Q: What does DFT-r2SCAN give for FeSi-type AuBe?
A: The formation energy from the elements is -0.14 eV per atom.

Q: What does optB88-vdW give for monoclinic Pt₃S₂Se₄ [Cm, #8] (remark: doubtful: it includes the strain energy of another functional's geometry)?
A: The relative energy vs. the C2/m ordering with 50% heteroatomic pairs is 1.550 meV/atom.

Task: estimate the DFT (LDA) result for rhombohedral aluminium antimonide [R3̄m, #166] (at a pressure of 2 GPa) (remark: without LO-TO splitting).
Answer: ω_max(Γ) 193 cm⁻¹
In the lab, AlSb (F-43m) at ambient pressure shows a highest zone-centre phonon of 319 cm⁻¹ (infrared reststrahlen reflectivity).

Q: What does DFT-PBE give for hexagonal Cu₃O₂Se [P6̄m2, #187] (remark: doubtful)?
A: The average DOS within approximately ±0.4 eV of the Fermi level is 0.563 states/eV per atom.